Computed values

SiP (space group R-3m) by BLYP+D3 → V/N 22.0 Å^3/atom [lab value: SiP (Cmc21): volume 20.64 Å³/atom (293 K, diffraction)]
AlGaS2Se (space group Cm, no. 8), +1% biaxial strain in the (100) plane, other dimensions held by r²SCAN → frequency of the lowest Γ-point optical mode (negative values denote imaginary frequencies) 92.06 cm^-1, average high-frequency dielectric constant 5.220, orientationally averaged refractive index in the long-wavelength limit 2.285